Simulation summary

The (110) surface of RhTaO4 in I41md (9.5 Å film) was studied in BLYP, where its E_vac − E_CBM equals 5.87 eV.
Within WC, TaTi2Ge2Si4 in P2, no. 3 is found to have a mean density of states in a window of roughly ±0.4 eV centred on EF of 0.336 states/eV per atom.
Within r²SCAN, Hg on the Ag site in hexagonal disilver oxide (1 out of 18) is found to have a substitution energy E_sub of -0.44 eV.
Within PBEsol, Ni on the Al site in α-aluminium trifluoride (1 out of 8) is found to have a substitution energy E_sub of 8.85 eV.
fcc iridium(001) surface in Fm-3m, no. 225 (film thickness 11.6 Å) was studied in PET-MAD-S 1.6 (machine-learned potential), where its surface energy equals 3.00 J/m^2.
Within PBEsol, neutral S on the Te site (next to 3 Sb) in a sheet of SnSb2S2Te2 (in-plane strain εxx = εyy = -0.5%, 28 atoms per cell) (remark: doubtful) is found to have an ionization potential (IP) of 4.66 eV.
Within AM05, Cu on the Ni site in CsNiCl3 (caesium nickel chloride) in P63/mmc, no. 194 (16.7% Cu-doped) is found to have a total spin moment ms of the cell of 9 Bohr magnetons and a maximum atom-resolved spin moment of 1.395 Bohr magnetons.
Within RPBE, C14 ScMn2(10-10) surface (film thickness 4.2 Å) (remark: doubtful) is found to have a calculated band gap of 0.00 eV.
Within r²SCAN, Sn2MoWO10 in Pm, no. 6 is found to have a D_calc of 5.060 g/cm3, an average nearest-neighbor distance ⟨dNN⟩ of 1.840 Å, a lattice parameter a of 5.444 Å, a b lattice parameter of 3.421 Å, a conventional unit cell angle β of 90.64 degrees and an average bond length from W to its 4 closest atoms of 1.801 Å.
Within MACE-MPA-0 (machine-learned potential), Fe2InSb in P-6m2, no. 187 is found to have a C44 of 38.12 GPa.
A 2D form of ZrMoTeO8 in P3m1, no. 156 (1 monolayer) was studied in PBE+D3(BJ), where its average nearest-neighbor distance ⟨dNN⟩ equals 1.809 Å, its thickness d from the bottommost to the topmost atom equals 7.221 Å and its lattice parameter a equals 5.846 Å.
Within PBEsol, Fe4Ni(110) surface in I4/m, no. 87 (film thickness 8.8 Å) is found to have an average nearest-neighbor distance ⟨dNN⟩ of 2.402 Å, a geometric slab thickness excluding atomic radii of 7.812 Å and a shortest interatomic distance of 2.384 Å.
The neutral H interstitial in wurtzite aluminum monophosphide in P63mc, no. 186 (36-atom cell, Al-rich growth conditions) was studied in PBEsol (remark: doubtful), where its formation energy E_f equals 1.91 eV.
Ge on the Si site (next to 6 Ni, 1 Pt and 6 Si) in PtNi3Si4 in R3, no. 146 (12.5% Ge-doped) was studied in PBE, where its mean density of states in a window of roughly ±0.4 eV centred on EF equals 0.383 states/eV per atom.
Within PBEsol, a neutral vacant S site (site 4 of 4) in MgZn4S4Se in Cm, no. 8 (30 atoms per supercell) is found to have an average outward displacement of the defect's nearest neighbors of -0.218 Å and a largest atomic shift in the host crystal of 0.567 Å.
Within LDA, a 2D form of SnPtS4 in C2/m, no. 12 (3-layer-thick film) is found to have a calculated band gap of 0.75 eV.
A 2D form of WSeTe in P-3m1, no. 164 (2-layer-thick film) was studied in PBE, where its calculated band gap equals 1.13 eV.
Within PBE, Mn on the Zn site (site 2 of 2) in MgZn2O3 in P63mc, no. 186 (1 out of 12) is found to have a lattice parameter a of 3.299 Å, a c-axis lattice parameter of 15.76 Å, a mean distance between the dopant and its 4 nearest neighbours of 2.054 Å and a volume change per atom of 0.463 %.
Within r²SCAN, rock-salt SnTe in Fm-3m is found to have a Voigt–Reuss–Hill shear modulus of 30.73 GPa, an E_Hill of 74.82 GPa, a C11 of 126.5 GPa, a C12 of 2.90 GPa, a C44 of 18.46 GPa and a Poisson's ratio (Hill) of 0.217. Experimentally, it has a shear modulus of 20.8 GPa (isotropic average of measured elastic constants), a Young's modulus of 51.2 GPa (ultrasonic pulse echo), a C11 of 109.3 GPa (cubic, 293 K), a C12 of 7.5 GPa (298 K), a C44 of 9.69 GPa (298 K) and a Poisson's ratio of 0.267 (isotropic average of measured elastic constants).
Within PBEsol, B2 NiMn(110) surface (film thickness 4.1 Å) (remark: doubtful: it includes the strain energy of another functional's geometry) is found to have a surface energy of 2.02 J/m^2.
Within LDA, 6H-zinc monosulfide(10-10) surface (film thickness 11.1 Å) (remark: doubtful: it includes the strain energy of another functional's geometry) is found to have a surface energy of 1.06 J/m^2.
Within PBEsol, spinel-type Fe2AlO4 is found to have a maximum atom-resolved spin moment of 3.648 Bohr magnetons.
TiO2 (titanium(IV) oxide) in Pnma, no. 62 was studied in GFN1-xTB (tight binding) (remark: doubtful: it relaxed to a cell whose proportions differ from the given one's by over 8%), where its calculated largest spacing between adjacent energy levels near the Fermi level equals 2.124 eV and its calculated HOMO-LUMO gap equals 2.124 eV. When TiO2 (anatase, I41/amd) is measured, the band gap is 3.2 eV.
ZnTiMoO6 in Cm was studied in PBE (remark: doubtful: it includes the strain energy of another functional's geometry), where its enthalpy of formation equals -2.10 eV/atom.